Computed values

| crystal | space group | system | method | calculated band gap [eV] | measured |
|---|---|---|---|---|---|
| Al1 Ni2 Ti1 | P4/mmm, tetragonal | - | optB86b-vdW | 0.0 | Al1 Ni2 Ti1 (Heusler, Fm-3m): band gap 0 eV (a metal, no gap) |
| Y2Sc2SeS3 | Pm | - | DFT (r2SCAN) | 0.0 | - |
| rock-salt CaTe | Fm-3m | -3.6% biaxial strain in the (001) plane, other dimensions held | PBEsol0 | 2.6 | unstrained CaTe (Fm-3m): optical gap 4.1 eV |
| Ag2 Cd1 O4 Si1 | I-42m, tetragonal | - | DFT-PBEsol | 0.0 | - |
| hafnium dioxide | Pbcn, orthorhombic | - | hybrid DFT (HSE06) | 6.4 | HfO2 (amorphous): band gap 5.7 eV (electron energy loss spectroscopy) |
| Al1 Ge1 Pt2 | Pmc2_1, orthorhombic | - | rMS-RPBEl | 0.0 | - |
| BaPtF | R-3m | - | r²SCAN+rVV10 | 0.5 | - |
| As2 F2 Hf1 O6 | P-3m1, trigonal | - | DFT (LDA) | 3.8 | - |
| Ca2 Se5 W1 | C2, monoclinic | - | hybrid DFT (HSE06) | 1.1 | - |
| Hf2 O6 Pb1 Sr1 | Imm2, orthorhombic | - | hybrid DFT (HSE06) | 4.6 | - |
| α-silver gallate | R-3m, rhombohedral | - | hybrid DFT (HSE06) | 2.0 | band gap 2.5 eV (3-layer polytype, powder, diffuse reflectance) |
| Cd1 Mg1 Te2 | P-4m2, tetragonal | (001) in-plane biaxial strain of +1.2% | hybrid DFT (HSE06) | 2.2 | - |
| Hf1 Si1 Zr1 | Ima2, orthorhombic | - | mBEEF | 0.0 | - |
| Ca1 O2 Sr1 | P4/mmm, tetragonal | - | hybrid DFT (HSE06) | 4.9 | - |
| P2 Se1 Sn2 Te1 | Imm2, orthorhombic | - | HISS+SOC | 0.0 | - |
| As1 Ga2 In1 Sb2 | Imm2, orthorhombic | - | DFT-PBEsol | 0.0 | - |
| Pt5 Sn1 | P-62m, hexagonal | - | HSEsol | 0.0 | - |
| CaIrO3-type magnesium metagermanate | - | (010) in-plane biaxial strain of +1% | DD-RSH-CAM | 6.2 | unstrained MgGeO3 (Pbca): optical gap 5.68 eV (polycrystal, 295 K, diffuse reflectance) |
| molybdenum hemicarbide | P-31m, trigonal | - | hybrid DFT (HSE06) | 0.0 | Mo2C (phase not stated): band gap 0 eV (a metal, no gap) |
| Pt1 Si1 Ti1 | F-43m, cubic | under 2 GPa pressure | DFT (LDA) | 0.9 | - |
| LiSrP | P-6m2 | - | CAM-B3LYP | 4.1 | - |
| Al2 As3 B1 | P3m1, trigonal | under 4.5 GPa pressure | GLLB-SC | 1.0 | - |
| B1 Ga1 P2 | P-4m2, tetragonal | uniaxial strain ∥ [001]: -0.5% | PBEsol+D3 | 0.4 | - |
| La1 Ni1 Sb2 | P4/nmm, tetragonal | (110) in-plane biaxial strain of -0.5% | hybrid DFT (HSE06) | 0.0 | - |
| Rb3BrI2 | P-3m1 | on the lattice of K3BrI2 | HSE12 | 5.4 | - |
| HfZrO4 | Pmn21 | -1.5% uniaxial strain along [100] | DD-r²SCANH | 5.0 | - |
| Hf1 P1 Rh1 | P-62m, hexagonal | - | PBEsol+DMFT | 0.0 | - |
| Ge3 Sn1 | P-4m2, tetragonal | sheared by +3.38% between the [110] and [001] axes | TPSS | 0.0 | - |
| As2 S1 Se2 | R-3m, rhombohedral | - | HSE06+D3(BJ) | 0.7 | As2 S1 Se2 (amorphous): optical gap 1.94 eV |
| B2 ScIr | Pm-3m | - | DFT (LDA) | 0.0 | - |
| Cd4 S1 Se4 Zn1 | Imm2, orthorhombic | - | DD-RSH-CAM | 1.8 | - |
| O4 Rh1 Ta1 | I4_1md, tetragonal | - | DD-RSH-CAM+SOC | 3.6 | - |